First-principles data

Mg4CuZn in I422 by PET-MAD-S 1.6 (machine-learned potential) → volume 18.6 Å³ per atom
HfVO4 in C2/m by r2SCAN → volume 13.0 Å³ per atom
PuOI in P4/nmm by r2SCAN → volume 25.8 Å³ per atom [measured: volume = 24.97 Å³/atom (diffraction)]
Ir2Co2PbGeO12 in P31m by MACE-MPA-0 (machine-learned potential) → volume 11.2 Å³ per atom
NbCr2 in I41/amd by PBEsol → volume 13.5 Å³ per atom [measured: NbCr2 (Fd-3m): volume = 14.13 Å³/atom (diffraction)]
AuCuIn4 in P4/mmm by r2SCAN → volume 22.3 Å³ per atom
Hf3Nb3B4 in Amm2 by r2SCAN → volume 13.6 Å³ per atom
NaLi3Po4Se4S4 in C222 by PET-MAD-S 1.6 (machine-learned potential) → volume 24.1 Å³ per atom
TaNbVW in F-43m by PET-OMat-S (machine-learned potential) → volume 16.6 Å³ per atom
W4Os8GaSn3 in I4/mmm by PBEsol → volume 15.4 Å³ per atom
Rb6Te5Se in P31m by HSE06 → volume 47.1 Å³ per atom
In4AlBP4As2 in P1 by r2SCAN → volume 22.7 Å³ per atom
Sn4CdHg3Se8 in R3m by HSE06+D3 → volume 30.8 Å³ per atom
MgZnSe2 in P-6m2 by MACE-MPA-0+D3(BJ) (machine-learned potential) → volume 23.1 Å³ per atom
Hf5TiZr2O2 in I4/mmm by MACE-MPA-0 (machine-learned potential) → volume 17.7 Å³ per atom
vanadium(IV) selenide in P6_3/mmc by rVV10 → volume 20.9 Å³ per atom
NaRaIrH6 in F-43m by HSE06 → volume 14.0 Å³ per atom
Ba3As2Bi in P-62m by BEEF-vdW → volume 40.7 Å³ per atom
CsCuCdS2 in Cmme by HSE06 → volume 28.1 Å³ per atom
wurtzite mercury(II) telluride by PBEsol → volume 34.6 Å³ per atom [measured: HgTe (F-43m): volume = 34.01 Å³/atom (diffraction)]
TaNbAs2Se2 in C2/c by vdW-DF-cx → volume 19.0 Å³ per atom
Ca2Ag2SeTeF2 in P4mm by PBEsol → volume 18.9 Å³ per atom
Ir4CuNi3 in Fmm2 by r2SCAN → volume 12.7 Å³ per atom
CsTl2NbTe3Se in Cm by r2SCAN → volume 39.0 Å³ per atom
MgAcReO6 in P312 by SevenNet-0 (machine-learned potential) → volume 14.6 Å³ per atom
SnGeBi2Se5 in Cm by r2SCAN → volume 29.4 Å³ per atom
PbSn3Te4 in Cmmm by WC → volume 32.2 Å³ per atom
Sc4SiGeS2 in P2/m by MACE-MPA-0 (machine-learned potential) → volume 19.2 Å³ per atom
Na2ZnSnS4 in I-42m by MACE-MPA-0+D3(BJ) (machine-learned potential) → volume 24.5 Å³ per atom
Y2SiS in I4_1/amd by r2SCAN+D3(BJ) → volume 22.9 Å³ per atom
HoAgTe2 in P-42_1m by MACE-MPA-0 (machine-learned potential) → volume 29.5 Å³ per atom
KAuSe in Cmcm by r2SCAN → volume 30.0 Å³ per atom [measured: volume = 29.27 Å³/atom (diffraction)]